[PBEsol] Ba2Zn2SnAs (space group P-6m2): density of states N(E) averaged over approximately EF ± 0.2 eV = 0.758 states/eV per atom, G_VRH = 20.68 GPa, Hill Young's modulus EH = 53.25 GPa, C11 = 67.32 GPa, C12 = 29.92 GPa, C13 = 31.46 GPa
[PBEsol] Co1 Mn1 (space group Pmma, #51): density of states N(E) averaged over approximately EF ± 0.4 eV = 1.111 states/eV per atom, highest zone-center phonon frequency of the computed cell = 323.3 cm⁻¹, maximum local spin moment = 0.899 μB
[PET-OMat-S (machine-learned potential)] Br5 Cl1 Cs2 Ru1 (space group I4mm, #107): lowest zone-center optical phonon frequency (negative if imaginary) = 30.30 cm⁻¹
[PBEsol] P1 Ru1 Se1 (space group P21/c, #14), (001) biaxial strain, ε = +0.75%: V/N = 16.2 Å³ per atom
[PBEsol] HgCd3Te4 (space group I-42m): lowest zone-center optical phonon frequency (negative if imaginary) = 28.20 cm⁻¹, κl,avg (300 K) = 2.119 W/(m·K), lattice thermal conductivity κL along c at 300 K = 2.164 W/(m·K), average lattice thermal conductivity of the isotopically pure crystal at 300 K = 2.129 W/(m·K)
[PBEsol] Fe3 Pt8 Ru1 (space group C2/m, #12) (remark: not the ground state): calculated density = 17.95 g/cm^3, average nearest-neighbour interatomic distance = 2.642 Å, unit-cell parameter a = 7.649 Å, unit-cell edge length b = 7.670 Å, lattice constant c = 6.075 Å, lattice parameter β (conventional cell) = 108.3 deg
[PET-MAD-S 1.6 (machine-learned potential)] Ga4 P4 S1 Zn1 (space group R3m, #160): V/N = 20.1 Å³ per atom
[WC] Au1 Ta1 (space group P4/mmm, #123), 3/3 SL: density of states N(E) averaged over approximately EF ± 0.4 eV = 0.584 states/eV per atom
[r2SCAN] wurtzite CdS (space group P63mc, #186), +3% strain applied along the [0001] axis: V/N = 25.7 Å³ per atom; vs lab value: unstrained CdS (P63mc): volume = 25.12 Å³/atom (diffraction)
[PBEsol] ordered ZnTe0.25Se0.75 (space group Cm, #8): V/N = 28.0 Å³ per atom
[r2SCAN+rVV10] ottemannite Sn2S3, (001) biaxial strain, ε∥ = -1.5%, ε⊥ = 0: lowest zone-center optical phonon frequency (negative if imaginary) = 36.43 cm⁻¹
[r2SCAN] CrAu3 (space group Pm-3m): density of states N(E) averaged over approximately EF ± 0.2 eV = 0.318 states/eV per atom, Fermi-surface average of vF = 6.704 10⁵ m/s, DOS spin polarization near EF = -13.66 %, maximum local spin moment = 4.079 μB
[PET-OMat-S (machine-learned potential)] Ir1 Rh1 Ru1 Ta1 (space group Pmmm, #47): V/N = 14.9 Å³ per atom
[HSE06] Al3 N3 O4 Si2 (space group I-4m2, #119): V/N = 8.7 Å³ per atom
[MACE-MPA-0 (machine-learned potential)] Ni2 Pd1 Pt1 Si2 (space group P4mm, #99), +1.6% strain applied along the [001] axis: V/N = 12.9 Å³ per atom
[r2SCAN] Mg4ZnSe5 (space group R3m), at 1.5 GPa: low-frequency dielectric constant = 7.1